Calculated properties

Mn2SrP2 (P-3m1) was studied in PET-OMat-S (machine-learned potential), where its volume equals 18.2 Å³ per atom.
Within GFN1-xTB (tight binding), SnGeSi12 (R3m) (+1.5% biaxial strain in the (0001) plane) is found to have a volume of 23.2 Å³ per atom.
Within rigid-ion Morse (force field), Mg2SnGeO6 (Cm) is found to have a volume of 11.9 Å³ per atom.
Within PET-MAD-S 1.6+D3(BJ) (machine-learned potential), niobium monophosphide (I41md) is found to have a volume of 15.7 Å³ per atom.
TiNbPb2O6 (P4/mmm) was studied in DFT (LDA), where its volume equals 12.4 Å³ per atom.
α-Zr (P63/mmc) (-0.5% uniaxial strain along [0001]) was studied in PET-OMAD-S (machine-learned potential), where its volume equals 22.4 Å³ per atom. When unstrained Zr (P63/mmc) is measured, the volume is 23.28 Å³/atom (diffraction).
Within PET-OMat-S (machine-learned potential), Cr2WB3 (Amm2) (-2% biaxial strain in the (001) plane) is found to have a volume of 8.9 Å³ per atom.
SnHfS4 (P-4m2) (at 3 GPa) was studied in DFT-PBEsol, where its volume equals 20.1 Å³ per atom.
MnVP (P4/nmm) (+2% biaxial strain in the (110) plane) was studied in DFT-PBE, where its volume equals 12.5 Å³ per atom.
vanadium oxyphosphate (C2/m) was studied in PET-OMAD-S (machine-learned potential), where its volume equals 12.0 Å³ per atom. In experiments on VPO5 (Pnma), the volume is 11.87 Å³/atom (diffraction).
ordered InAs0.5Sb0.5 (P4mm) (started as P4mm) was studied in DFT-r2SCAN, where its volume equals 26.6 Å³ per atom.
HfSSe (P2/m) (+1.5% biaxial strain in the (100) plane) was studied in DFT (LDA), where its volume equals 22.5 Å³ per atom.
bismuth trioxide (Fd-3m) was studied in PET-OMAD-S+D3(BJ) (machine-learned potential), where its volume equals 16.5 Å³ per atom. In the lab, Bi2O3 (P-421c) shows a volume of 16.91 Å³/atom (diffraction).
ScInGaN3 (P3m1) (+1.5% uniaxial strain along [1-100]) was studied in DFT-PBE, where its volume equals 14.3 Å³ per atom.
Ni3Sb (Pmmn) (+1% uniaxial strain along [001]) was studied in DFT-PBE, where its volume equals 13.0 Å³ per atom. Experimentally, unstrained Ni3Sb (Pmmn) has a volume of 13.02 Å³/atom (diffraction).
Within DFT-PBE, LaRu2As2 (I4/mmm) is found to have a volume of 19.3 Å³ per atom.